Computed values

| Formula | Space group | System | Method | Remark | Result | observed |
|---|---|---|---|---|---|---|
| Hf3ZrN4 (hafnium zirconium nitride) | Pm-3m | - | DFT-PBE | - | density of states within about 0.2 eV of the Fermi level 0.304 states/eV per atom | - |
| Ti | Fm-3m | at 8 GPa | DFT-r2SCAN | - | volume 16.3 Å³/atom | Ti (P63/mmc) at ambient pressure: volume = 17.66 Å³/atom (diffraction) |
| zincblende CdTe | F-43m | -3% uniaxial strain along [111] | DFT-PBEsol | - | lattice constant a 6.469 Å; density 5.896 g/cm³; mean distance to the nearest neighbour 2.790 Å; shortest distance from Te to its first shell of neighbours 2.790 Å; longest distance from Te to its first shell of neighbours 2.806 Å; mean transverse strain 0.907 % | unstrained CdTe (F-43m): a = 6.481 Å, density = 5.9 g/cm³ (298 K) |
| LuTiH4 (lutetium titanium hydride) | P4/mmm | - | DFT-r2SCAN | - | density of states within about 0.4 eV of the Fermi level 0.256 states/eV per atom | - |
| lithium niobite (LiNbO2) | - | at 16 GPa | optB86b-vdW | - | calculated band gap 1.73 eV | - |
| rocksalt PbSe | - | +1.5% biaxial strain in the (001) plane | DFT-PBEsol | doubtful: the gap is so narrow that the bands may be inverted | hole mass (harmonic mean over directions) 0.105 m_e | unstrained PbSe (Fm-3m): hole mass = 0.34 m_e (weighted average) |
| Ti-Ru-Al compound TiRuAl2 | F-43m | - | DFT (LDA) | - | hole mass (harmonic mean over directions) 0.603 m_e | - |
| CoAl5 | P2/m | - | EAM (force field) | without LO-TO splitting | highest zone-center phonon frequency 317 cm-1 | - |
| TaV2N3 (tantalum vanadium nitride) | P-6m2 | - | DFT-r2SCAN | - | volume 9.3 Å³/atom | - |
| zincblende ZnS | F-43m | +1.2% biaxial strain in the (001) plane | DFT-PBEsol | - | lowest optical phonon at the zone centre (negative if imaginary) 274.1 cm⁻¹ | - |
| alpha-Sn | Fd-3m | -2% uniaxial strain along [111] | DFT-PBE | without LO-TO splitting | highest zone-center phonon frequency 181 cm-1 | Sn (diamond cubic (alpha-Sn), Fd-3m): highest zone-centre phonon = 198 cm⁻¹ (film, 300 K, Raman spectroscopy) |
| Li2PdAl | F-43m | - | DFT-r2SCAN | - | density of states within about 0.2 eV of the Fermi level 0.348 states/eV per atom; mean Fermi velocity 8.997 10⁵ m/s | - |